Task: estimate the HISS+SOC result for rhombohedral Ni₃RuY₂ (R3̄m, No. 166).
Answer: electronic DOS in a window of about ±0.2 eV centered on the Fermi energy 0.634 states/eV per atom

Task: estimate the AM05 result for orthorhombic AlWNb₆ (Cmmm, No. 65).
Answer: electronic DOS in a window of about ±0.2 eV centered on the Fermi energy 0.770 states/eV per atom

Q: What does BLYP give for Pb4GeSn3 (P-43m)?
A: The electronic DOS in a window of about ±0.2 eV centered on the Fermi energy is 0.188 states/eV per atom, the shear modulus (VRH average) is 11.19 GPa, the Young's modulus (Voigt–Reuss–Hill average) is 29.32 GPa, the C11 is 35.72 GPa, the C12 is 20.64 GPa and the C44 is 14.58 GPa.

Q: What does DFT-PBEsol give for tetragonal SnPbIn₂Rb₂ (P4mm, No. 99) (remark: doubtful)?
A: The electronic DOS in a window of about ±0.2 eV centered on the Fermi energy is 0.200 states/eV per atom.

Q: What does WC give for CuAl (P42/mmc) (remark: doubtful)?
A: The electronic DOS in a window of about ±0.2 eV centered on the Fermi energy is 0.260 states/eV per atom.

Task: estimate the DFT-r2SCAN result for hexagonal Sc₄MgC₂S (P6̄m2, No. 187).
Answer: electronic DOS in a window of about ±0.2 eV centered on the Fermi energy 0.493 states/eV per atom

Task: estimate the r2SCAN+SOC result for orthorhombic TaTi₂ (Cmcm, No. 63).
Answer: electronic DOS in a window of about ±0.2 eV centered on the Fermi energy 1.165 states/eV per atom

Task: estimate the vdW-DF-cx result for Hf3ZrSn2 (P-4m2).
Answer: electronic DOS in a window of about ±0.2 eV centered on the Fermi energy 0.682 states/eV per atom

Q: What does DFT-PBEsol give for cubic PtRuP (F4̄3m, No. 216)?
A: The electronic DOS in a window of about ±0.2 eV centered on the Fermi energy is 0.341 states/eV per atom, the ⟨vF⟩ is 8.483 10⁵ m/s, the shear modulus (VRH average) is 101.3 GPa, the Young's modulus (Voigt–Reuss–Hill average) is 269.2 GPa, the C11 is 536.9 GPa and the C12 is 125.2 GPa.

Q: What does DFT-HSE06 give for orthorhombic BiLa₃As₂ (Immm, No. 71)?
A: The electronic DOS in a window of about ±0.2 eV centered on the Fermi energy is 0.065 states/eV per atom, the shear modulus (VRH average) is 38.83 GPa, the Young's modulus (Voigt–Reuss–Hill average) is 96.49 GPa, the polycrystalline Poisson's ratio ν (Hill average) is 0.243, the polycrystalline P-wave velocity is 4.112 km s⁻¹ and the transverse sound velocity vt of the polycrystalline aggregate is 2.397 km s⁻¹.

Task: estimate the optB86b-vdW result for monoclinic ZnNi₄Sb (C2/m, No. 12).
Answer: electronic DOS in a window of about ±0.2 eV centered on the Fermi energy 0.660 states/eV per atom

Q: What does HSEsol give for orthorhombic In₂AlAg (Amm2, No. 38) (remark: doubtful: the k-mesh, or the interpolation on it, may be too coarse)?
A: The electronic DOS in a window of about ±0.2 eV centered on the Fermi energy is 0.343 states/eV per atom and the ⟨vF⟩ is 11.57 10⁵ m/s.

Q: What does DFT-PBEsol give for hcp Ag (P63/mmc) (+1% biaxial strain in the (11-20) plane)?
A: The electronic DOS in a window of about ±0.2 eV centered on the Fermi energy is 0.282 states/eV per atom, the ⟨vF⟩ is 13.38 10⁵ m/s, the energy difference ΔE with respect to the unstrained lattice is 1.868 meV/atom and the avg. in-plane stress (+ = tension) is 1.921 GPa.

When In (I4/mmm) is measured, the plasma energy is 10.9 eV (unrestricted Drude plus two-Lorentz fit).
Q: What does OFR2 give for bct indium?
A: The electronic DOS in a window of about ±0.2 eV centered on the Fermi energy is 0.410 states/eV per atom, the ⟨vF⟩ is 16.03 10⁵ m/s, the Drude plasma energy ħω_p averaged over directions is 10.46 eV, the Drude ħω_p (ab-plane component) is 10.44 eV, the ωp ∥ c is 10.51 eV and the ρ × λ (directional average) is 7.338 10⁻¹⁶ Ω m².

Task: estimate the DFT-HSE06 result for trigonal In₂AgNiPd (P3m1, No. 156).
Answer: electronic DOS in a window of about ±0.2 eV centered on the Fermi energy 0.419 states/eV per atom

Task: estimate the DFT (LDA) result for NiCu2In (P4/mmm).
Answer: electronic DOS in a window of about ±0.2 eV centered on the Fermi energy 0.480 states/eV per atom and ⟨vF⟩ 6.032 10⁵ m/s